Task: estimate the AM05 result for hexagonal perovskite Ba₅Ta₄O₁₅.
Answer: lattice constant a 5.775 Å and lattice constant c 11.813 Å
Experiment gives Ba5Ta4O15 (P-3m1) a = 5.79, c = 11.75 Å (Ba5Ta4O15 type).

Task: estimate the DFT-LDA result for trigonal FeI₂ [P3̄m1, No. 164].
Answer: lattice constant a 3.765 Å and lattice constant c 5.987 Å
In experiments on it, a = 4.04, c = 6.74 Å (CdI2 type).

Q: What does GGA-PBE give for monoclinic Ba₂B₆O₉(OH)₄ [P2₁, No. 4]?
A: The lattice constant a is 6.935 Å, the lattice constant b is 8.794 Å, the lattice constant c is 8.591 Å and the cell angle β is 100.96 degrees.

Q: What does r2SCAN+D4 give for cubic Ag₇AsS₆ [P2₁3, No. 198]?
A: The lattice constant a is 10.436 Å.
Measurements on Ag7AsS6 (P213) find a = 10.475 Å (diffraction).

Q: What does PBE+D3 give for wurtzite MgTe [P6₃mc, No. 186]?
A: The lattice constant a is 4.542 Å and the lattice constant c is 7.385 Å.
Experiment gives it a = 4.53, c = 7.36 Å (wurtzite (B4)).

Task: estimate the revTPSS result for Pb7Bi4Se13 [C2/m].
Answer: lattice constant a 14.104 Å, lattice constant b 4.234 Å, lattice constant c 23.725 Å and cell angle β 96.73 degrees
Experimentally, Pb7Bi4Se13 (C2/m) has a = 13.991, b = 4.262, c = 23.432 Å (300 K, on the paper's own axes).

Q: What does r2SCANh give for YNiC2 [Amm2]?
A: The lattice constant a is 3.607 Å, the lattice constant b is 4.469 Å and the lattice constant c is 5.978 Å.
As measured, it has a = 3.573, b = 4.508, c = 6.035 Å (orthorhombic CeNiC2-type, Amm2 setting, powder XRD, on the paper's own axes).

Task: estimate the HSE result for Na3WO4Cl [P4/nmm].
Answer: lattice constant a 7.520 Å and lattice constant c 5.359 Å
When Na3WO4Cl (P4/nmm) is measured, a = 7.518, c = 5.36 Å (293 K, diffraction).

Q: What does vdW-DF2 give for rock-salt ScN?
A: The lattice constant a is 4.576 Å.
In the lab, it shows a = 4.496 Å (face-centred cubic).

Q: What does vdW-DF3-opt2 give for orthorhombic Co₂SiO₄ [Pnma, No. 62]?
A: The lattice constant a is 10.018 Å, the lattice constant b is 5.894 Å and the lattice constant c is 4.844 Å.
As measured, it has a = 10.3, b = 6.003, c = 4.782 Å (300 K, diffraction, on the paper's own axes).

Task: estimate the LAK result for orthorhombic Ca₂CuO₃ [Immm, No. 71].
Answer: lattice constant a 3.271 Å, lattice constant b 3.804 Å and lattice constant c 12.281 Å
When it is measured, a = 3.259, b = 3.779, c = 12.239 Å (diffraction, on the paper's own axes).

Q: What does BLYP give for iseite (Mn₂Mo₃O₈)?
A: The lattice constant a is 5.896 Å and the lattice constant c is 10.341 Å.
When it is measured, a = 5.795 Å (Zn2Mo3O8 type, hexagonal).

Task: estimate the vdW-DF3-opt2 result for fluorite-type LuH2 [Fm-3m].
Answer: lattice constant a 4.988 Å
Measurements on it find a = 5.033 Å (fluorite type).

Q: What does OFR2 give for tetragonal LuAu₂ [I4/mmm, No. 139]?
A: The lattice constant a is 3.625 Å and the lattice constant c is 8.850 Å.
Measurements on it find a = 3.623, c = 8.875 Å (MoSi2 type).

Task: estimate the GGA-PBEsol result for Pb2V2O5(SeO3)2 [P-1].
Answer: lattice constant a 6.817 Å, lattice constant b 7.156 Å, lattice constant c 9.804 Å, cell angle α 96.83 degrees and cell angle β 93.20 degrees

Q: What does r²SCAN give for trigonal Mg₃Bi₂?
A: The lattice constant a is 4.665 Å and the lattice constant c is 7.407 Å.
In the lab, it shows a = 4.675, c = 7.416 Å (La2O3 type, low-temperature alpha form).